- CuCr₄AlTe₈ (I-4m2, #119), Br-on-Te substitution (next to 1 Al and 3 Cr), 1 in every 16 substituted: DFT-PBE lattice constant a 8.064 Å, lattice constant c 11.38 Å, mean distance from the doped site to its 4 nearest neighbours 2.887 Å, change in volume per atom 0.455 %
- 3R-YCuO₂: DFT-PBEsol lattice constant a 3.512 Å, lattice constant c 16.93 Å, density 5.081 g/cm³, mean distance to the nearest neighbour 1.922 Å, shortest distance between two atoms 1.806 Å; vs lab value: a = 3.53, c = 17.13 Å (3-layer polytype, powder)
- InGaSSe (P-6m2, #187), P-on-Se substitution, 1 in every 8 substituted: DFT (LDA) (remark: doubtful: the moment doesn't fit the electron count, so bands are partly filled on this k-mesh) net spin moment of the cell 0.555 μB, largest spin moment on one atom 0.132 μB
- BiSbSe₃, free-standing 2D crystal: DFT-PBE electron affinity 4.87 eV
- ZnAsS (Pnma, #62), (010) surface plane, slab thickness = 3.7 Å: DFT (r2SCAN) electron affinity 3.96 eV
- ZrSnSe₄ (P2/m, #10), free-standing 2D crystal, N = 2 layers: PBE+D3(BJ) cleavage energy 0.42 J/m²
- ordered LiMg₀.₅Cd₀.₅ (Fm-3m, #225), (110) surface plane, slab thickness = 4.7 Å: DFT-PBE computed band gap 0.00 eV
- CoPd (R-3m, #166), (11-20) surface plane, slab thickness = 6.7 Å: DFT-PBE magnetic moment 1.11 μB per atom
- InGa2Al3P6 (Cm): DFT (LDA) electron effective mass 0.24 electron masses
- GaAlPSb (Cm, #8), with -1.5% equibiaxial strain parallel to (10-10) in the ordered crystal's frame: DFT (r2SCAN) computed widest gap near the Fermi level 0.539 eV, computed gap between filled and empty levels 0.539 eV
- NiAgIn₃ (P3m1, #156), (11-20) surface plane, slab thickness = 9.3 Å: DFT-PBE surface energy 0.57 J/m²
- ordered Mg₀.₅Zn₀.₅F₂ (P-42₁m, #113): DFT-PBE lattice constant a 4.747 Å, lattice constant c 6.269 Å, density 3.896 g/cm³, mean distance to the nearest neighbour 2.027 Å, shortest distance between two atoms 2.022 Å
- TaZrN, slab cut parallel to the (100) plane, approximately 8 Å thick, with Hf on the outermost Zr sites: DFT-PBE work function 3.92 eV
- Al6AsP2Sb3 (Cm), Te substituting for As, 1 in 4: DFT-PBE lattice constant a 7.258 Å, lattice constant b 12.59 Å, lattice constant c 7.246 Å, mean distance from the doped site to its 4 nearest neighbours 2.795 Å, change in volume per atom 1.136 %
- TaMoN₂ (P-3m1, #164): SevenNet-0 (machine-learned potential) volume 10.6 Å³ per atom
- Mg2Cu2SnSb (Pmn21): DFT (r2SCAN) lattice constant a 4.347 Å, lattice constant b 8.757 Å, lattice constant c 6.174 Å, density 5.882 g/cm³, mean distance to the nearest neighbour 2.659 Å, shortest distance between two atoms 2.649 Å
- NbSiC2 (R3m), neutral Nb vacancy, 28-atom cell: AM05 (remark: doubtful) density of states within about 0.4 eV of the Fermi level 0.274 states/eV per atom
- BPC2 (P2221), (110) surface, 5.7 Å film: vdW-DF-cx (remark: doubtful: it includes the strain energy of another functional's geometry) surface energy 2.46 J/m²
- NbMn₂Al (Fm-3m, #225), neutral missing Mn atom, 32-atom simulation cell: DFT-PBE density of states within about 0.4 eV of the Fermi level 0.735 states/eV per atom, spin polarisation near the Fermi level -69.87 %, net spin moment of the cell 16.95 μB, largest spin moment on one atom 1.919 μB
- SnGe₂ (Imm2, #44): DFT-PBE volume 27.8 Å³ per atom
- cubic cadmium difluoride, (111) surface plane, slab thickness = 19.0 Å: DFT-PBE electron affinity 5.30 eV; vs lab value: CdF2 (fluorite, Fm-3m): electron affinity = 4 eV (single crystal, photoemission yield)
- cubic strontium titanium trioxide (Pm-3m, #221): SevenNet-l3i5 (machine-learned potential) volume 12.3 Å³ per atom; vs lab value: volume = 11.91 Å³/atom (diffraction)
- ordered W₀.₅Mo₀.₅Te₂ (C2/m, #12), free-standing 2D crystal, 1L: rev-vdW-DF2 ionization energy 5.00 eV
- HAlSe₂ (Pnma, #62), neutral missing Se atom (3-fold site), 32-atom simulation cell: DFT-PBEsol computed widest gap near the Fermi level 2.155 eV, computed gap between filled and empty levels 2.155 eV
- LuAl₃O₆ (Cm, #8): DFT-PBE hole mass (harmonic mean over directions) 3.550 m_e
- ordered SnS₁.₅Se₀.₅ (P3m1, #156), As-on-S substitution (site 3 of 3), 1 in every 12 substituted: PBE+D3(BJ) (remark: doubtful: the moment doesn't fit the electron count, so bands are partly filled on this k-mesh) net spin moment of the cell 0.777 μB, largest spin moment on one atom 0.137 μB
- CuBiOTe (P4/nmm, #129), (100) surface plane, slab thickness = 8.0 Å: DFT-PBE surface energy 0.27 J/m²
- GeSiN₂O (Cm, #8), neutral missing N atom (next to 2 Ge and 1 Si), 30-atom simulation cell: DFT (r2SCAN) net spin moment of the cell 1 μB, largest spin moment on one atom 0.202 μB
- ordered Sn₀.₅Ge₀.₅C, neutral missing C atom (next to 2 Ge and 1 Sn) in a sheet, 32-atom simulation cell: HSE06@PBE ionization energy 4.65 eV
- Cd₆Te₅Se (P31m, #157), (10-10) surface plane, slab thickness = 13.9 Å: DFT-PBE mean distance to the nearest neighbour 2.774 Å, distance between the film's outermost nuclei 12.03 Å, shortest distance between two atoms 2.673 Å
- NbW₃S₈ (Pmm2, #25), neutral missing S atom (site 3 of 4), 24-atom simulation cell: r2SCAN+D3(BJ)-ATM+SOC density of states within about 0.4 eV of the Fermi level 0.201 states/eV per atom
- fcc palladium: DFT-PBEsol volume 14.5 Å³ per atom; vs lab value: volume = 14.75 Å³/atom (diffraction)